gamma-trisilicon tetranitride / r²SCANh / lattice constant a 7.710 Å; vs experimental value: a = 7.735 Å (cubic spinel (c-Si3N4), 300 K, synchrotron x-ray powder diffraction)
gray elemental selenium / revPBE (remark: it relaxed far from the starting structure) / lattice constant a 6.640 Å / c 4.993 Å; vs experimental value: a = 4.366, c = 4.959 Å (grey hexagonal)
auric chloride (AuCl$_3$) (P2$_1$/c) / BLYP (remark: it relaxed far from the starting structure) / lattice constant a 11.381 Å / cell parameter along the b axis 13.270 Å / c 11.865 Å / beta 116.01 degrees; vs experimental value: a = 6.57, b = 11.04, c = 6.44 Å (X-ray cell quoted from Acta Cryst. 11, on the paper's own axes)
perovskite YTiO$_3$ (Pnma) / r²SCAN+U / lattice constant a 5.725 Å / cell parameter along the b axis 7.613 Å / c 5.332 Å; vs experimental value: a = 5.672 Å (295 K, X-ray diffraction, on the paper's own axes)
monoclinic Ga2S3 (Cc) / B3LYP / lattice constant a 11.586 Å / cell parameter along the b axis 6.623 Å / c 7.197 Å / beta 121.26 degrees; vs experimental value: a = 11.127, b = 6.412, c = 7.038 Å (monoclinic alpha'-Ga2S3, 300 K, powder XRD, on the paper's own axes)
SrBi$_2$O$_6$ (P-31m) / GGA-PBEsol / lattice constant a 5.571 Å / c 5.342 Å; vs experimental value: a = 5.541, c = 5.34 Å (diffraction)
neodymium tetraboride (NdB$_4$) (P4/mbm) / vdW-DF3-opt2 / lattice constant a 7.210 Å / c 4.102 Å; vs experimental value: a = 7.219, c = 4.102 Å (tetragonal)
ZrSnS$_3$ (Pnma) / MS2 / lattice constant a 9.318 Å / cell parameter along the b axis 3.740 Å / c 13.908 Å; vs experimental value: a = 9.188, b = 3.717, c = 13.839 Å (diffraction, on the paper's own axes)
Bi$_{12}$GeO$_{20}$ (I23) / AM05 / lattice constant a 10.181 Å; vs experimental value: a = 10.146 Å (single crystal)
Ba$_2$ZnV$_2$O$_8$ (P2$_1$/c) / vdW-DF3-opt2 / lattice constant a 7.873 Å / cell parameter along the b axis 16.119 Å / c 6.171 Å / beta 90.40 degrees
dicesium chromate (Cs$_2$CrO$_4$) (Pnma) / HSEsol / lattice constant a 8.352 Å / cell parameter along the b axis 6.217 Å / c 11.106 Å; vs experimental value: a = 8.363, b = 6.226, c = 11.135 Å (diffraction, on the paper's own axes)
KSb (P21/c) / PBE0 / lattice constant a 7.273 Å / cell parameter along the b axis 6.972 Å / c 13.518 Å / beta 115.28 degrees; vs experimental value: a = 7.156, b = 6.917, c = 13.355 Å (diffraction, on the paper's own axes)